Computed values

BaCuZn2 (R-3m), neutral Cu_i center, vs. pure elements, 32 atoms/cell by MACE-MPA-0 (machine-learned potential) -> formation energy 0.39 eV
MoRh5Ga4 (110) surface (P4/mmm), 8.1 Å thick by r2SCAN+rVV10 -> γ_surf 2.04 J m⁻²
Ta5Ni8 (10-11) surface (R-3m), 8.1 Å thick by optB88-vdW -> E_vac − EF 4.18 eV
ordered La2Br2.5Cl0.5 (C2/m), neutral V_Br center (site 2 of 3), 30-site supercell by GGA-PBEsol -> mean density of states in a window of roughly ±0.4 eV centred on EF 0.612 states/eV per atom
Ca2LaCu4Ga2 (C2/m), neutral V_Cu center (10-fold site), 27-site supercell by vdW-DF -> mean density of states in a window of roughly ±0.4 eV centred on EF 0.617 states/eV per atom
Ca2LaCu (110) surface (P4mm), 10.2 Å thick by HISS+SOC -> E_vac − EF 2.89 eV
BiSbSeTe2 (R-3m), 2D sheet, 3-layer stack by rVV10 (remark: doubtful: the gap is so narrow that the bands may be inverted) -> average electron effective mass 0.08 m_e
Pd5Cu5B2 (F-43m), neutral Pd vacancy (14-fold site), 24-atom cell, from the pure elements by r2SCAN meta-GGA -> formation energy 2.06 eV
FeSi2 (iron disilicide) (P4/mmm) by r2SCAN meta-GGA -> unit-cell parameter a 2.681 angstrom, c 5.105 angstrom [expt.: a = 2.725, c = 5.202 Å (diffraction)]
Sn3GeSi9C (Cm) by r2SCAN meta-GGA -> formation enthalpy 0.22 eV/atom
BaSnO3 (barium stannate) (R-3), (11-20) face, 11.4 Å thick by r2SCAN+D3(BJ) -> γ_surf 0.88 J m⁻²
Mg2TaN3 (C2/m), Mo_Ta center, 1 of 6 replaced by r2SCAN meta-GGA -> substitution energy E_sub 3.12 eV
UNi4Al (F-43m), In_Al center, 1 of 4 replaced by GGA-PBEsol -> mean density of states in a window of roughly ±0.4 eV centred on EF 1.703 states/eV per atom
TaMo4S10 (Cm) by r2SCAN+SOC (remark: doubtful: it includes the strain energy of another functional's geometry) -> formation enthalpy -1.04 eV/atom
diamond cubic silicon (311) surface (Fd-3m), film thickness: 13.1 Å, termination: H by LAK -> theoretical direct band gap 1.859 eV [expt.: bulk Si (Fd-3m): smallest direct gap 3.4 eV (300 K)]
Sc3ZnAl3Ge2 (P31m), neutral Sc_i center, vs. pure elements, 27 atoms/cell by r2SCAN+SOC (remark: doubtful: it includes the strain energy of another functional's geometry) -> formation energy 3.63 eV
PdGaO2 (P63/mmc), Si_Ga center, 25% Si substitution by SCAN+rVV10 -> mean density of states in a window of roughly ±0.4 eV centred on EF 0.251 states/eV per atom
V3Ir5 (Amm2), Ag substituting for Ir (site 2 of 3), 1 in 20 by N12 (remark: doubtful: it includes the strain energy of another functional's geometry) -> substitution energy E_sub 1.84 eV
K2LiAlH6 (Fm-3m) by SevenNet-0+D3(BJ) (machine-learned potential) -> polycrystalline longitudinal elastic wave velocity vl 6.266 km s⁻¹, transverse wave speed cT in a polycrystalline solid 3.633 km s⁻¹, Debye temperature (elastic) 533.2 K
Ag2Sn (C2/m), As_Sn center, 1 of 12 replaced by r2SCAN meta-GGA -> substitution energy E_sub 0.13 eV
Rh3CuAl4 (Pmmm), neutral Al_Rh center (site 1 of 2), 32-site supercell by vdW-DF-C09 -> mean density of states in a window of roughly ±0.4 eV centred on EF 0.354 states/eV per atom
Ca2MgNi2 (100) surface (Immm), 6.2 Å thick by r2SCAN+rVV10 -> γ_surf 1.13 J m⁻²
Pb4GeTe5 (I4), (110) surface, 14.2 Å film by HISS -> electron affinity (EA) 3.26 eV
Co4InSn4Pb3 (Amm2) by SevenNet-l3i5 (machine-learned potential) -> mean atomic volume 19.9 Å³ per atom